First-principles data

* NbON [I41md]: r²SCAN+rVV10 volume per atom 13.1 Å³/atom; vs experiment: NbON (P21/c): volume 10.65 Å³/atom (diffraction)
* monoclinic InSb3Se6 [P21/m, no. 11]: r2SCAN volume per atom 28.9 Å³/atom